DFT results

formula, symmetry, method, result, experiment
AuPt3B, C2/m, r²SCAN, unscreened plasma energy of free electrons 5.87 eV; least unscreened plasma energy over polarisations 5.17 eV; lowest plasmon 23.05 eV; plasmonic quality −ε1/ε2 at 633 nm 0.55; sunlight absorbed by an opaque piece 34 %; daylight through a 10 nm film 31 %, -
In2Ag2ScYLi2, P-4m2, r²SCAN, unscreened plasma energy of free electrons 1.53 eV; lowest plasmon 12.26 eV; sunlight absorbed by an opaque piece 51 %; daylight through a 10 nm film 27 %; width of hyperbolic range 0.00 eV; mean interband ε2 from 800 to 2500 nm 20, -
Sn5InCa2, Pbam, r²SCAN, unscreened plasma energy of free electrons 5.92 eV; least unscreened plasma energy over polarisations 5.76 eV; lowest plasmon 12.82 eV; plasmonic quality −ε1/ε2 at 633 nm 1.4; sunlight absorbed by an opaque piece 18 %; daylight through a 10 nm film 18 %, -
Zr3Ti4, P63/m, r²SCAN, unscreened plasma energy of free electrons 2.28 eV; least unscreened plasma energy over polarisations 2.10 eV; lowest plasmon 9.45 eV; plasmonic quality −ε1/ε2 at 633 nm 0.07; sunlight absorbed by an opaque piece 37 %; daylight through a 10 nm film 17 %, -
InMg4Ca5, P4/mmm, r²SCAN, unscreened plasma energy of free electrons 5.14 eV; least unscreened plasma energy over polarisations 4.74 eV; lowest plasmon 9.92 eV; plasmonic quality −ε1/ε2 at 633 nm 0.75; sunlight absorbed by an opaque piece 31 %; daylight through a 10 nm film 40 %, -
CuZnP, P3m1, r²SCAN, unscreened plasma energy of free electrons 3.94 eV; least unscreened plasma energy over polarisations 2.98 eV; lowest plasmon 1.08 eV; width of clear window above plasmon 0.07 eV; sunlight absorbed by an opaque piece 56 %; daylight through a 10 nm film 27 %, -
ScY3CSb2, Immm, r²SCAN, unscreened plasma energy of free electrons 2.74 eV; least unscreened plasma energy over polarisations 2.51 eV; lowest plasmon 14.72 eV; sunlight absorbed by an opaque piece 59 %; daylight through a 10 nm film 46 %; width of hyperbolic range 0.00 eV, -
Cr4AuGaC2, P-6m2, r²SCAN, unscreened plasma energy of free electrons 2.23 eV; least unscreened plasma energy over polarisations 1.26 eV; lowest plasmon 12.67 eV; plasmonic quality −ε1/ε2 at 633 nm 0.16; sunlight absorbed by an opaque piece 43 %; daylight through a 10 nm film 26 %, -
OsTm3, Pnma, r²SCAN, unscreened plasma energy of free electrons 2.09 eV; lowest plasmon 13.69 eV; sunlight absorbed by an opaque piece 45 %; daylight through a 10 nm film 23 %; width of hyperbolic range 0.00 eV; mean interband ε2 from 800 to 2500 nm 38, -
In4Sc5La, P4/mmm, r²SCAN, unscreened plasma energy of free electrons 2.91 eV; least unscreened plasma energy over polarisations 1.53 eV; lowest plasmon 12.44 eV; plasmonic quality −ε1/ε2 at 633 nm 0.04; sunlight absorbed by an opaque piece 41 %; daylight through a 10 nm film 22 %, -
In, Cmce, r²SCAN, unscreened plasma energy of free electrons 5.06 eV; least unscreened plasma energy over polarisations 2.67 eV; lowest plasmon 10.98 eV; plasmonic quality −ε1/ε2 at 633 nm 0.19; sunlight absorbed by an opaque piece 29 %; daylight through a 10 nm film 10 %, In (I4/mmm): plasma energy 10.9 eV (unrestricted Drude plus two-Lorentz fit)
Pd3Mg9Sr, C2/m, r²SCAN, unscreened plasma energy of free electrons 4.66 eV; least unscreened plasma energy over polarisations 4.09 eV; lowest plasmon 10.45 eV; plasmonic quality −ε1/ε2 at 633 nm 1.8; sunlight absorbed by an opaque piece 21 %; daylight through a 10 nm film 41 %, -
AlAg2Pd3, Cmmm, r²SCAN, unscreened plasma energy of free electrons 5.67 eV; least unscreened plasma energy over polarisations 4.81 eV; plasmonic quality −ε1/ε2 at 633 nm 0.59; sunlight absorbed by an opaque piece 33 %; daylight through a 10 nm film 32 %; width of hyperbolic range 0.00 eV, -
AuP3, Pmmn, r²SCAN, unscreened plasma energy of free electrons 2.20 eV; least unscreened plasma energy over polarisations 1.79 eV; lowest plasmon 18.84 eV; sunlight absorbed by an opaque piece 57 %; daylight through a 10 nm film 32 %; width of hyperbolic range 0.00 eV, -
ordered Sc3SiTe0.5Se1.5, C2/m, r²SCAN, unscreened plasma energy of free electrons 3.36 eV; least unscreened plasma energy over polarisations 2.66 eV; lowest plasmon 17.27 eV; sunlight absorbed by an opaque piece 59 %; daylight through a 10 nm film 41 %; width of hyperbolic range 0.00 eV, -
GaCu4Mn, Cmmm, r²SCAN, unscreened plasma energy of free electrons 6.85 eV; least unscreened plasma energy over polarisations 6.34 eV; lowest plasmon 14.28 eV; plasmonic quality −ε1/ε2 at 633 nm 0.57; sunlight absorbed by an opaque piece 34 %; daylight through a 10 nm film 34 %, -
AlMo2V5, I4/mmm, r²SCAN, unscreened plasma energy of free electrons 4.61 eV; least unscreened plasma energy over polarisations 4.52 eV; lowest plasmon 21.69 eV; plasmonic quality −ε1/ε2 at 633 nm 0.03; sunlight absorbed by an opaque piece 36 %; daylight through a 10 nm film 18 %, -
In5Pd6Y, Cmmm, r²SCAN, unscreened plasma energy of free electrons 5.19 eV; least unscreened plasma energy over polarisations 4.57 eV; lowest plasmon 11.86 eV; plasmonic quality −ε1/ε2 at 633 nm 0.36; sunlight absorbed by an opaque piece 36 %; daylight through a 10 nm film 32 %, -
AgRu4Y5, P4/mmm, r²SCAN, unscreened plasma energy of free electrons 4.99 eV; least unscreened plasma energy over polarisations 4.80 eV; lowest plasmon 11.61 eV; plasmonic quality −ε1/ε2 at 633 nm 0.09; sunlight absorbed by an opaque piece 41 %; daylight through a 10 nm film 34 %, -
SnGaZn2Sr, I4mm, r²SCAN, unscreened plasma energy of free electrons 4.83 eV; least unscreened plasma energy over polarisations 3.64 eV; lowest plasmon 12.45 eV; sunlight absorbed by an opaque piece 44 %; daylight through a 10 nm film 19 %; width of hyperbolic range 0.01 eV, -
MgDy2Ge2, P4/mbm, r²SCAN, unscreened plasma energy of free electrons 2.72 eV; least unscreened plasma energy over polarisations 2.37 eV; lowest plasmon 14.90 eV; sunlight absorbed by an opaque piece 53 %; daylight through a 10 nm film 23 %; width of hyperbolic range 0.00 eV, -
Pt8PdW2, C2/m, r²SCAN, unscreened plasma energy of free electrons 3.64 eV; least unscreened plasma energy over polarisations 2.82 eV; plasmonic quality −ε1/ε2 at 633 nm 0.35; sunlight absorbed by an opaque piece 30 %; daylight through a 10 nm film 14 %; width of hyperbolic range 0.00 eV, -
AuPd4B, C2/c, r²SCAN, unscreened plasma energy of free electrons 4.94 eV; least unscreened plasma energy over polarisations 4.32 eV; lowest plasmon 21.64 eV; plasmonic quality −ε1/ε2 at 633 nm 0.38; sunlight absorbed by an opaque piece 36 %; daylight through a 10 nm film 28 %, -
La2SbS, R-3m, r2SCAN+rVV10, unscreened plasma energy of free electrons 3.56 eV; least unscreened plasma energy over polarisations 3.43 eV; lowest plasmon 1.26 eV; width of clear window above plasmon 0.00 eV; sunlight absorbed by an opaque piece 63 %; daylight through a 10 nm film 53 %, -
AuSb2Se, Pmmm, r²SCAN, unscreened plasma energy of free electrons 7.82 eV; least unscreened plasma energy over polarisations 7.61 eV; lowest plasmon 17.06 eV; plasmonic quality −ε1/ε2 at 633 nm 0.49; sunlight absorbed by an opaque piece 22 %; daylight through a 10 nm film 13 %, -
Rh3ErB2, P6/mmm, r²SCAN, unscreened plasma energy of free electrons 4.96 eV; least unscreened plasma energy over polarisations 2.87 eV; lowest plasmon 12.99 eV; plasmonic quality −ε1/ε2 at 633 nm 0.12; sunlight absorbed by an opaque piece 40 %; daylight through a 10 nm film 29 %, -
Zn6GaAl12, R-3, r²SCAN, unscreened plasma energy of free electrons 9.77 eV; least unscreened plasma energy over polarisations 9.68 eV; lowest plasmon 15.21 eV; plasmonic quality −ε1/ε2 at 633 nm 1.0; sunlight absorbed by an opaque piece 11 %; daylight through a 10 nm film 7 %, -
YMg4Pd, Pmma, r²SCAN, unscreened plasma energy of free electrons 3.92 eV; least unscreened plasma energy over polarisations 2.91 eV; lowest plasmon 11.13 eV; plasmonic quality −ε1/ε2 at 633 nm 0.67; sunlight absorbed by an opaque piece 31 %; daylight through a 10 nm film 28 %, -
BiPd4Sr2Sb3, P-4m2, r²SCAN, unscreened plasma energy of free electrons 3.82 eV; least unscreened plasma energy over polarisations 2.55 eV; lowest plasmon 12.46 eV; plasmonic quality −ε1/ε2 at 633 nm 1.0; sunlight absorbed by an opaque piece 39 %; daylight through a 10 nm film 57 %, -
Zn16CuHf2, R3m, r²SCAN, unscreened plasma energy of free electrons 4.14 eV; least unscreened plasma energy over polarisations 4.04 eV; lowest plasmon 13.24 eV; sunlight absorbed by an opaque piece 40 %; daylight through a 10 nm film 17 %; width of hyperbolic range 0.00 eV, -
Ga2In2Ag, Ibam, r²SCAN, unscreened plasma energy of free electrons 6.62 eV; least unscreened plasma energy over polarisations 5.56 eV; lowest plasmon 12.00 eV; plasmonic quality −ε1/ε2 at 633 nm 1.2; sunlight absorbed by an opaque piece 18 %; daylight through a 10 nm film 16 %, -
GaCuPdSc, F-43m, r²SCAN, unscreened plasma energy of free electrons 5.03 eV; lowest plasmon 13.72 eV; plasmonic quality −ε1/ε2 at 633 nm 0.83; sunlight absorbed by an opaque piece 41 %; daylight through a 10 nm film 48 %; mean interband ε2 from 800 to 2500 nm 32, -